Within PBE, Reuss's bound, as under hydrostatic pressure, thenardite-type Cd2SiO4 is found to have a bulk modulus B of 101 GPa. As measured, it has a bulk modulus of 119.2 GPa (single crystal, 298 K, single-crystal X-ray diffraction in a diamond-anvil cell to 9.51 GPa).